Computed values

| compound | symmetry | system | method | remark | result | measured |
|---|---|---|---|---|---|---|
| TiNbGe$_{2}$ | Cmmm, no. 65 | (010) face, 7.0 Å slab | RPBE | doubtful: it includes the strain energy of another functional's geometry | surface energy γ 0.96 J m-2 | - |
| InGaAlN$_{3}$ | P3m1, no. 156 | neutral interstitial N, 36-atom supercell, elemental reference states | PET-OMat-S (machine-learned potential) | - | E$_{form}$ 3.06 eV | - |
| CrF$_{3}$ | R$\bar{3}$c, no. 167 | neutral F-site vacancy, 32-atom supercell, F-rich conditions | DFT (PBEsol) | - | E$_{form}$ 4.72 eV | - |
| P-AuBr | - | two-dimensional crystal, 4-layer slab | r2SCAN+D3(BJ) | - | CBM depth below vacuum 3.56 eV | - |
| KLaHf$_{2}$O$_{6}$ | I$\bar{4}$2m, no. 121 | - | DFT (PBEsol) | without LO-TO splitting | maximum zone-center phonon frequency (no LO-TO splitting) 798 cm^-1 | - |
| HfSiO$_{4}$ | I4$_{1}$/amd, no. 141 | - | MACE-MPA-0 (machine-learned potential) | - | volume 11.0 Å³ per atom | volume = 10.73 Å³/atom (diffraction) |
| ordered MoSe0.5S0.5Te | - | free-standing 2D crystal | DFT (PBE) | doubtful | VBM depth below vacuum 5.69 eV | - |
| Li2AuGa | F-43m | Ge substituting for Ga, 1 in 8 | DFT (r2SCAN) | - | unit cell dimension a 6.160 Å; average distance from the dopant site to its 8 nearest neighbors 2.666 Å; relative change in volume per atom -0.134 % | - |
| PdPtSbSn | P3m1, no. 156 | (11$\bar{2}$0) face, 8.2 Å slab | RPBE | doubtful: it includes the strain energy of another functional's geometry | surface energy γ 0.70 J m-2 | - |
| cubic SrF$_{2}$ | Fm$\bar{3}$m, no. 225 | (110) face, 16.3 Å slab | DFT (r2SCAN) | - | CBM depth below vacuum 0.47 eV | - |
| TiMoFe$_{2}$ | P4/mmm, no. 123 | - | DFT (PBE) | - | softest optical mode frequency at q = 0 (negative if unstable) 148.2 cm^-1 | - |
| Ga$_{2}$SeS | R3m, no. 160 | two-dimensional crystal, 4-layer slab | PBE+D3(BJ) | - | mean nearest-neighbour distance 2.419 Å; height difference Δz between the highest and lowest atoms 28.14 Å; average spacing between adjacent layers 7.801 Å | - |